First-principles data

CuInO [No. 67] | DFT-PBE (remark: doubtful) | density of states N(E) averaged over approximately EF ± 0.2 eV: 0.072 states/eV per atom
ordered Ge0.625Si0.375 [No. 156] | DFT-PBE | volume per atom: 22.5 Å³/atom
AlGaInP3 [No. 156] | DFT-PBEsol | frequency of the lowest Γ-point optical mode (negative values denote imaginary frequencies): 57.15 cm-1
Pt6Ge2Si [P-62m] | DFT-PBE | density of states N(E) averaged over approximately EF ± 0.2 eV: 0.222 states/eV per atom
alpha-beryllium iodide | r2SCAN+D3(BJ) | theoretical density: 4.220 g/cm³ | average nearest-neighbor distance: 2.421 Å | cell parameter a: 6.027 Å | b: 11.39 Å | lattice parameter c: 6.025 Å | ⟨d⟩ from the I site to its 2 NNs: 2.421 Å; vs experiment: density 4.325 g/cm³ (orthorhombic, 298 K), a = 6.025, b = 11.316, c = 6.035 Å (diffraction, on the paper's own axes)
CoFe [Pm-3m] | DFT-PBEsol | cell parameter a: 2.798 Å | theoretical density: 8.704 g/cm³ | average nearest-neighbor distance: 2.423 Å; vs experiment: a = 2.855 Å (CsCl type (B2)), density 8.23 g/cm³ (wairauite, calculated from X-ray cell)
MoRuN2 [Pnnm] | PET-MAD-S 1.6 (machine-learned potential) | volume per atom: 9.9 Å³/atom
AlAs2In2Sb [No. 44], -1.2% uniaxial deformation along [001] | DFT (LDA) | volume per atom: 27.3 Å³/atom
HfSSe [P-3m1] | r2SCAN+D3(BJ) | second-order elastic constant C33: 37.62 GPa | second-order elastic constant C44: 10.39 GPa | Poisson's ratio (Hill): 0.217
zirconium ditelluride, sheet, at the lattice parameters of TiTe2 | DFT-r2SCAN | density of states N(E) averaged over approximately EF ± 0.2 eV: 0.358 states/eV per atom
K3MoI6 [Fm-3m] | DFT-r2SCAN | hole effective mass (harmonic mean over directions): 2.209 m_e | largest atomic spin magnetic moment: 2.341 μB
Mg2Ni [No. 12], at a pressure of 20 GPa | LAK | density of states N(E) averaged over approximately EF ± 0.4 eV: 0.337 states/eV per atom